First-principles data

## WMo in Fd-3m
the Boltzmann equation for a metal (on r²SCAN's electron-phonon coupling, with PBEsol's spin-orbit correction) results
r2SCAN electron mean free path at room temperature, including any spin-orbit correction: 15.3 nm
intrinsic (phonon-limited) resistivity ρ_e-ph at room temperature (r²SCAN plus SOC correction, if any): 6.99 μΩ-cm
electrical resistivity of a square nanowire 8 nm wide at room temperature (r2SCAN, with any SOC correction): 20.4 μΩ-cm
Drude momentum relaxation time of electrons at room temperature in r2SCAN, with any spin-orbit coupling correction included: 14.8 fs
maximum-to-minimum directional resistivity ratio from r2SCAN with any spin-orbit coupling correction: 1.00
phonon-limited resistivity at room temperature along the most conductive direction (r2SCAN, with any spin-orbit correction): 6.99 μΩ-cm

## Mn3WO6 in R-3, (12-32) surface
r²SCAN+U results
surface energy: 0.94 J/m²

## intermetallic W6Mo in R-3, (10-11) facet
r²SCAN results
surface energy: 3.77 J/m²

## ilmenite NaSbO3 in R-3
r²SCAN+rVV10 results
κ_L along the highest-κ direction at room temperature (r2SCAN, BTE): 12.76 W m⁻¹ K⁻¹

## rhodium bismuth sulfide (Rh3Bi2S2) in I213
r²SCAN results
ρ_calc: 9.32 g cm⁻³
energy relative to competing phases: 25 meV/atom
cohesive energy E_c: 4.24 eV per atom
density of states at the Fermi level: 0.57 per eV per atom

## La4GeSbTe2 in P2/m
r²SCAN results
total magnetic moment per atom: 0.00 μB/atom

## intermetallic HfZr7 in Immm
r²SCAN results
bulk modulus K: 96 GPa

## La5Te4I in R-3m
r²SCAN+rVV10 results
total magnetic moment per atom: 0.00 μB/atom

## BaLa2Fe2O7 in I4/mmm
r²SCAN results
V/N: 13.4 A^3/atom

## InP3O9 in Cc
r²SCAN results
calculated band gap: 5.42 eV
measured: InP3O9 (phase not stated): band gap 5.6 eV

## intermetallic Rh2Au in P-3m1
r²SCAN results
bulk modulus K: 222 GPa

## perovskite yttrium scandate
HSE06 results
phonon thermal conductivity along a at room temperature from the BTE with HSE06 force constants: 3.52 W m⁻¹ K⁻¹
bb component of the lattice thermal conductivity tensor at room temperature (BTE with HSE06 force constants): 3.28 W m⁻¹ K⁻¹
κ_L,c (300 K, BTE, HSE06): 3.23 W m⁻¹ K⁻¹
cutoff MFP giving half of the total lattice thermal conductivity at room temperature by the BTE with the HSE06 hybrid functional: 24.6 nm
isotropic average of κ_l at room temperature in the absence of isotopic disorder (HSE06 Boltzmann transport calculation): 3.35 W m⁻¹ K⁻¹
4-phonon scattering normalised by total scattering for heat-transporting modes at room temperature (phonon Boltzmann equation, HSE06 hybrid DFT): 16.1 %
measured: YScO3 (cubic sesquioxide, Ia-3): thermal conductivity 4.1 W/(m K) (single crystal, undoped)

## intermetallic SrCa2Ir in Cmcm
the bands' velocities (r²SCAN, with PBEsol's spin-orbit correction) results
unscreened plasma frequency (r2SCAN, spin-orbit corrected where applicable): 2.72 eV

## silylpotassium in Pnma
HSE06+D3 results
V/N: 14.8 A^3/atom
measured: volume 16.26 Å³/atom (diffraction)

## thallium niobium oxide (Tl4Nb2O7) in P-3m1
r²SCAN results
bulk modulus K: 29 GPa

## gadolinium zinc aluminum sulfide (Gd3ZnAlS7) in P63
r²SCAN results
V/N: 21.4 A^3/atom

## niobium cobalt silicide (Nb4CoSi) in P4/mcc
r²SCAN, from the optical spectrum results
ω_p,intra: 2.70 eV

## Cu2ZnSnS4 in I-4
HSE06 results
calculated band gap: 1.31 eV

## Cu2In2TeS3 in C2
HSE06 with spin-orbit coupling results
overall single-axis fraction of the VBM spin texture (HSE06): 85 %
HSE06 spin splitting at the conduction band minimum: 7 meV
linear spin-splitting coefficient at the conduction band minimum (HSE06): 0.50 eV Å
Rashba-like share of the spin pattern at the bottom of the conduction band (HSE06 hybrid functional): 98 %
single-axis share of the spin texture at the conduction band minimum in HSE06: 64 %
overall weight of one spin axis in the CB-edge spin texture with the HSE06 hybrid functional: 64 %

## potassium barium niobium oxide (K3BaNb4O12) in Im-3m
r²SCAN+rVV10 results
unscreened plasma frequency along a: 2.89 eV
plasma frequency for light polarized along b: 2.89 eV
plasma frequency for light polarized along c: 2.89 eV
highest Drude plasma frequency along any direction: 2.89 eV

## Y2SbSe in Pmmn
r²SCAN results
hyperbolic bandwidth: 0.00 eV
CIELAB chroma: 8
CIE L*: 59
a* (+ red, − green): -3
b*: -8
minimum principal-axis plasma energy ħω_p,min: 3.84 eV

## thallium lanthanum selenide (TlLaSe2) in R-3m
HSE06 results
calculated band gap: 2.08 eV

## PbSnTeSe in R3m
r²SCAN results
ρ_calc: 7.09 g cm⁻³
energy relative to competing phases: 29 meV/atom
cohesive energy E_c: 3.17 eV per atom

## nickel ruthenium selenide (NiRuSe4) in P21/c
PBEsol results
total magnetic moment per atom: 0.00 μB/atom

## Sc2BiO in P4/nmm
r²SCAN results
bulk resistivity at room temperature: 42.0 μΩ-cm

## Ni2FeSbO6 in R3, (0001) surface
r²SCAN results
surface energy: 1.16 J/m²

## copper cadmium tin sulfide (Cu2CdSn3S8) in R-3m
r²SCAN results
κ_L along the highest-κ direction at room temperature (r2SCAN, BTE): 5.04 W m⁻¹ K⁻¹

## Cu2Ga2Te3S in C2
r²SCAN results
lattice thermal conductivity along the a axis at room temperature from the Boltzmann transport equation with r2SCAN: 7.46 W m⁻¹ K⁻¹
κ_ph(300 K) parallel to b from the Peierls–Boltzmann equation at the r²SCAN level: 7.00 W m⁻¹ K⁻¹
c-axis lattice thermal conductivity at room temperature from the Boltzmann transport equation with r2SCAN: 6.96 W m⁻¹ K⁻¹
phonon mean free path at 50% cumulative lattice thermal conductivity at room temperature (BTE, r2SCAN): 114.0 nm
isotopically pure average lattice thermal conductivity at room temperature (r2SCAN, BTE): 7.26 W m⁻¹ K⁻¹
four-phonon (4ph) share of scattering among the phonons responsible for heat transport at room temperature from the Peierls–Boltzmann equation in r2SCAN: 12.3 %

## indium chromium fluoride (In3CrF6) in R-3, (11-20) facet
r²SCAN results
remark: perhaps lowered by a distortion
surface energy: 0.18 J/m²

## terbium cobalt germanide (Tb3Co2Ge7) in Cmmm
r²SCAN results
bulk modulus K: 105 GPa

## gold scandium sulfide (AuScS2) in R-3m
r²SCAN+rVV10 results
shear modulus G: 17 GPa
Young modulus: 48 GPa

## lithium cobalt manganese oxide (LiCoMnO4) in Imma
r²SCAN results
V/N: 9.2 A^3/atom